DFT results

We ran r2SCAN meta-GGA on Ru2NbZr (Fm-3m, No. 225) and found that its calculated energy band gap is 0.00 eV.
We ran HSE06 hybrid DFT on RuPt (P-3m1) and found that its calculated energy band gap is 0.00 eV.
We ran TM on Cd5MgS6 (P3m1, No. 156) and found that its calculated energy band gap is 1.47 eV.
When Fr3AtI2Br3Cl3 (Cm) is calculated with r2SCAN meta-GGA, the calculated energy band gap is 2.26 eV.
We ran OFR2 on IrRuY (Imma, No. 74) ((001) plane strained biaxially by +3%) and found that its calculated energy band gap is 0.00 eV.
We ran vdW-DF3-opt2 on Al5Cu4Rh (P4/mmm, No. 123) and found that its calculated energy band gap is 0.00 eV.
We ran SCAN+rVV10 on InHg2AgSe4 (I-42m, No. 121) ((001) plane strained biaxially by -2%) and found that its calculated energy band gap is 0.00 eV.
When BaLaN4 (C2) is calculated with DFT (PBEsol), the calculated energy band gap is 0.00 eV.
We ran GLLB-SC on HfMgN2 (R-3m, No. 166) (under 7.5 GPa) and found that its calculated energy band gap is 2.64 eV.
We ran GLLB-SC on monoclinic H2CdO2 (+3% (001) biaxial strain, out-of-plane dimension fixed) and found that its calculated energy band gap is 3.86 eV. Measurements on H2CdO2 (P-3m1) find a band gap of 4.45 eV (nanostructure, 40 nm, optical absorption).
We ran SCAN+rVV10 on CdO (R3m, No. 160) and found that its calculated energy band gap is 0.00 eV. In the lab, CdO (Fm-3m) shows an optical gap of 2.5 eV.
When CaAgBi (P63mc) is calculated with mBJ (remark: doubtful: the gap is so narrow that the bands may be crossed or inverted), the calculated energy band gap is 0.10 eV.
We ran DFT-LDA on InSbSe3 (Cmc2_1, No. 36) (under uniaxial strain of -1.5% in the [100] direction) and found that its calculated energy band gap is 0.20 eV. Experimentally, unstrained InSbSe3 (Pnma) has a band gap of 0.92 eV (optical measurement).
When Rh2NbMo5 (P-4m2, No. 115) is calculated with r²SCAN+SOC, the calculated energy band gap is 0.00 eV.
When YCuAl (C2/m) (on the lattice of YCuZn) is calculated with DFT (PBEsol), the calculated energy band gap is 0.00 eV.
We ran HSE06+D3(BJ) on ZnPbBr4 (P2/m) and found that its calculated energy band gap is 3.32 eV.
We ran HSE06 hybrid DFT on Co (Pm-3n, No. 223) and found that its calculated energy band gap is 0.00 eV. In experiments on Co (P63/mmc), the band gap is 0 eV (a metal, no gap).
We ran AM05 on ZrO2 (P42/nmc) and found that its calculated energy band gap is 3.99 eV. Measurements on it find a band gap of 5.8 eV (tetragonal).
When Ca2CuO3 (Immm) is calculated with HSEsol, the calculated energy band gap is 0.00 eV. In experiments on it, the band gap is 1.7 eV (electron spectroscopy).
When ScGaAl2N4 (Cmmm) (-1.2% uniaxial strain along [100]) is calculated with r2SCAN meta-GGA, the calculated energy band gap is 2.64 eV.
When HfSn2S2Se4 (P3m1, No. 156) is calculated with rVV10, the calculated energy band gap is 0.43 eV.
We ran DD-r²SCANH on ScBrI2 (C2/m, No. 12) and found that its calculated energy band gap is 2.89 eV.
We ran vdW-DF3-opt2 on In3AlP4 (I-42m) (-2.4% biaxial strain in the (100) plane) and found that its calculated energy band gap is 1.07 eV. In experiments on In3AlP4 (alloy, P63mc), the band gap is 2.05 eV (nanostructure, 300 K, cathodoluminescence).
We ran SG4 on AlB4P3As2 (R3m) (at 1.5 GPa) and found that its calculated energy band gap is 0.00 eV.
When rock-salt CdS (Fm-3m) (+1% biaxial strain in the (001) plane) is calculated with r2SCAN meta-GGA, the calculated energy band gap is 0.63 eV. Measurements on unstrained CdS (P63mc) find a band gap of 2.4 eV (bulk).
When InGa3Sb4 (P-43m) is calculated with HSE06 hybrid DFT, the calculated energy band gap is 0.44 eV. When Ga0.75In0.25Sb (alloy, F-43m) is measured, the band gap is 0.5 eV (polycrystal, 300 K, electrical and optical).
When 3R-InAgO2 (under uniaxial strain of -2% in the [11-20] direction) is calculated with DFT (PBEsol), the calculated energy band gap is 0.23 eV. Experimentally, unstrained InAgO2 (3-layer polytype, R-3m) has a band gap of 2.05 eV (powder, diffuse reflectance).
We ran HSE06 hybrid DFT on K3VO4 (I-42m) and found that its calculated energy band gap is 5.19 eV.
We ran HSE06 hybrid DFT on ZrCdAg2Se2Te2 (Fmm2, No. 42) and found that its calculated energy band gap is 1.28 eV.
We ran r2SCAN meta-GGA on Cu4PtNb (F-43m, No. 216) ((110) plane strained biaxially by +1.6%) and found that its calculated energy band gap is 0.00 eV.
We ran HSE06 hybrid DFT on AlTi3N4 (Pm-3m, No. 221) and found that its calculated energy band gap is 0.00 eV.
We ran DFT-LDA on BiCa2Br (R-3m, No. 166) (+2% [0001] uniaxial strain, lateral dimensions fixed) and found that its calculated energy band gap is 0.50 eV.